At the r²SCAN level, monoclinic PbSeO₄ shows a cell volume per atom of 15.1 Å3/atom. Measurements on it find a volume of 14.95 Å³/atom (diffraction).
According to PBEsol, InSbNb2O8 (space group C2) has a cell volume per atom of 12.0 Å3/atom.
According to MACE-MPA-0 (machine-learned potential), orthorhombic Mo₃WAu₈ (space group Imm2) has a cell volume per atom of 16.8 Å3/atom.
At the PBEsol level, tetragonal Cd₂OSe (space group I4̄2d) shows a cell volume per atom of 21.4 Å3/atom.
At the r²SCAN level, orthorhombic TiIrRhAl (space group Imm2) shows a cell volume per atom of 14.1 Å3/atom.
At the LDA level, tetragonal MgCdTe₂ (space group P4/mmm) shows a cell volume per atom of 26.4 Å3/atom.
According to PBE0, chalcopyrite CuAlTe₂ has a cell volume per atom of 27.7 Å3/atom.
According to PBEsol, antiperovskite Ti₃AlC has a cell volume per atom of 14.2 Å3/atom.
At the r²SCAN level, K2NiF4-type K₂CoF₄ shows a cell volume per atom of 15.2 Å3/atom.
According to HSE06, orthorhombic MgCd₂S₃ (space group Cmc2₁) has a cell volume per atom of 24.5 Å3/atom.
According to r2SCAN+rVV10, NiCu3 (space group R-3m) has a cell volume per atom of 11.0 Å3/atom.
At the r²SCAN level, NbVO4 (space group Pmc21) shows a cell volume per atom of 12.2 Å3/atom.
At the PET-MAD-S 1.6 (machine-learned potential) level, Ru3ZnSi2 (space group P4/mmm) shows a cell volume per atom of 12.7 Å3/atom.
At the HSE06 level, trigonal Na₂O (space group P3̄m1) shows a cell volume per atom of 19.8 Å3/atom. Experiment gives Na2O (Fm-3m) a volume of 14.25 Å³/atom (diffraction).
At the HSE06 level, monoclinic Ag₂HgSiOTeSe₂ (space group Cm) shows a cell volume per atom of 25.5 Å3/atom.
According to PET-OMat-S (machine-learned potential), V5Mn6Ge (space group Cmmm) has a cell volume per atom of 11.9 Å3/atom.
According to PET-OMat-S (machine-learned potential), orthorhombic TiV₃In₂ (space group Amm2) has a cell volume per atom of 16.9 Å3/atom.
According to LDA, monoclinic Pt₄Ag (space group C2/m) has a cell volume per atom of 14.9 Å3/atom.
At the LDA level, orthorhombic Ge₃C₂ (space group Imm2) shows a cell volume per atom of 13.5 Å3/atom.
According to r2SCAN+D3(BJ), orthorhombic V₅InBC (space group Imm2) has a cell volume per atom of 12.2 Å3/atom.
According to MACE-MPA-0 (machine-learned potential), tetragonal VW₄Si₃ (space group I4/mcm) has a cell volume per atom of 14.0 Å3/atom.
At the HSE06 level, tetragonal Ti₄NiPt (space group P4/mmm) shows a cell volume per atom of 15.1 Å3/atom.
At the PET-OMAD-S (machine-learned potential) level, HfZrTiPtAu2Al3 (space group Pm) shows a cell volume per atom of 17.3 Å3/atom.
According to rVV10, orthorhombic Ga₄Se₃S (space group Pmc2₁) has a cell volume per atom of 24.9 Å3/atom.